We ran r²SCAN on Pt7Ge2Si2 (space group P3m1) and found that its volume is 16.5 Å³ per atom.

When Ag2HgSiSe2Te2 (space group Pm) is calculated with MACE-MPA-0 (machine-learned potential), the volume is 29.7 Å³ per atom.

We ran SOGGA on Cd4SSe3 (space group Cmmm) and found that its volume is 21.4 Å³ per atom.

When CuBSi4N4 (space group P-43m) is calculated with PET-MAD-S 1.6+D3(BJ) (machine-learned potential), the volume is 23.7 Å³ per atom.

When MgZn3Hg2Te6 (space group C2) is calculated with GGA-PBEsol, the volume is 30.9 Å³ per atom.

When Ga3Al3P4As2 (space group P3m1) is calculated with r²SCAN, the volume is 21.2 Å³ per atom.

We ran HSE on V3Pd2Pt (space group P4/mmm) and found that its volume is 13.8 Å³ per atom.

We ran HSE12 on Ag8Co (space group I4/mmm) (remark: not the ground state) and found that its volume is 17.3 Å³ per atom.

When CdZnHfSe4 (space group I-4) is calculated with PET-OMat-S (machine-learned potential), the volume is 29.1 Å³ per atom.

When Al4NbC5 (space group I4/m) is calculated with r²SCAN, the volume is 10.0 Å³ per atom.

When Sr2IrPtGa4 (space group Amm2) ((001)-plane biaxial strain: +1.5%) is calculated with PET-MAD-S 1.6 (machine-learned potential), the volume is 22.1 Å³ per atom.

When Ta6CrOsRu4 (space group Immm) is calculated with GGA-PBEsol, the volume is 15.3 Å³ per atom.

We ran PET-OMat-S (machine-learned potential) on Pb3V2O7 (space group I4/mmm) and found that its volume is 13.7 Å³ per atom.

When Ba2Mo2CO5 (space group P4/mmm) is calculated with HSE12s, the volume is 13.1 Å³ per atom.

We ran optB88-vdW on W (space group Fm-3m) and found that its volume is 16.4 Å³ per atom. When W (Im-3m) is measured, the volume is 15.85 Å³/atom (diffraction).

We ran PET-OMat-S (machine-learned potential) on HfPd6Ag (space group Cmmm) (P4/mmm site ordering) and found that its volume is 16.1 Å³ per atom.